{"compound": "TiSnTaS6", "space_group": "Cm", "system": "sheet, 1 layer", "method": "HSE06+D3(BJ)", "remark": "doubtful: it includes the strain energy of another functional's geometry", "formation energy [eV per atom]": -0.97}
{"compound": "vacancy-ordered double perovskite Rb2SnCl6", "space_group": "Fm-3m", "observed": "formation enthalpy = -1529 kJ/mol (powder, 298 K, solution calorimetry)", "method": "PET-OMat-S+D3(BJ) (machine-learned potential)", "formation energy [eV per atom]": -1.81}
{"compound": "orthorhombic yttrium indate", "method": "SCAN+rVV10", "remark": "doubtful: it includes the strain energy of another functional's geometry", "formation energy [eV per atom]": -2.92}
{"compound": "hexagonal Ca3InO", "space_group": "P63/mmc", "method": "MACE-MPA-0 (machine-learned potential)", "formation energy [eV per atom]": -1.46}
{"compound": "tetragonal Ti2Pt2In", "space_group": "P4/mbm", "method": "r2SCAN+SOC", "formation energy [eV per atom]": -0.85}
{"compound": "trigonal PtNi2Al3", "space_group": "P-3m1", "method": "TM", "remark": "doubtful: it includes the strain energy of another functional's geometry", "formation energy [eV per atom]": -0.73}
{"compound": "monoclinic Y2C3N6", "space_group": "C2/m", "method": "MACE-MPA-0 (machine-learned potential)", "formation energy [eV per atom]": -0.88}
{"compound": "monoclinic Ba3Zn2P4", "space_group": "C2/m", "method": "AM05", "formation energy [eV per atom]": -0.85}
{"compound": "hexagonal ZrFeGa", "space_group": "P-62m", "method": "GGA-PBEsol", "formation energy [eV per atom]": -0.44}
{"compound": "Ga6AlInAs6Sb2", "space_group": "Pm", "method": "AM05", "remark": "doubtful: it includes the strain energy of another functional's geometry", "formation energy [eV per atom]": -0.26}
{"compound": "Sc2VAsO8", "space_group": "I-4m2", "method": "DFT-LDA", "remark": "doubtful: it includes the strain energy of another functional's geometry", "formation energy [eV per atom]": -2.92}
{"compound": "monoclinic ZrICl", "space_group": "C2/m", "system": "2D slab, 1L", "method": "mBEEF", "remark": "doubtful: it includes the strain energy of another functional's geometry", "formation energy [eV per atom]": -1.43}
{"compound": "LuWO4", "space_group": "C2/c", "method": "r²SCAN", "formation energy [eV per atom]": -2.89}
{"compound": "Ba3Ta2O7", "space_group": "I4/mmm", "method": "SevenNet-0 (machine-learned potential)", "formation energy [eV per atom]": -2.87}
{"compound": "MgCd5Hg2Se8", "space_group": "Cm", "method": "WC", "remark": "doubtful: it includes the strain energy of another functional's geometry", "formation energy [eV per atom]": -0.58}
{"compound": "orthorhombic Sc6FeZn5", "space_group": "Immm", "method": "MACE-MPA-0 (machine-learned potential)", "formation energy [eV per atom]": -0.33}
{"compound": "monoclinic SrY2F8", "space_group": "C2/m", "method": "DFT-LDA", "remark": "doubtful: it includes the strain energy of another functional's geometry", "formation energy [eV per atom]": -4.35}
{"compound": "monoclinic Ni3Si4", "space_group": "C2/m", "method": "DFT-LDA", "remark": "doubtful: it includes the strain energy of another functional's geometry", "formation energy [eV per atom]": -0.50}
{"compound": "Mn6Fe6Co2Ni", "space_group": "Cm", "method": "RPA@r2SCAN", "remark": "doubtful: it includes the strain energy of another functional's geometry", "formation energy [eV per atom]": 0.17}
{"compound": "W6P5N", "space_group": "P-62m", "method": "GGA-PBEsol", "formation energy [eV per atom]": -0.34}
{"compound": "cubic potassium tantalum oxide", "observed": "formation enthalpy = -1408 kJ/mol (perovskite, powder, calorimetry)", "method": "DFT-LDA", "formation energy [eV per atom]": -3.18}
{"compound": "Cs2MgMnF6", "space_group": "P4/mmm", "method": "rSCAN", "remark": "doubtful: it includes the strain energy of another functional's geometry", "formation energy [eV per atom]": -3.24}
{"compound": "orthorhombic platinum monosilicide", "space_group": "Pnma", "observed": "formation enthalpy = -120 kJ/mol (298.15 K)", "method": "r²SCAN", "formation energy [eV per atom]": -0.69}
{"compound": "tetragonal Ba4SnF10", "space_group": "I4/m", "method": "vdW-DF-cx", "remark": "doubtful: it includes the strain energy of another functional's geometry", "formation energy [eV per atom]": -3.79}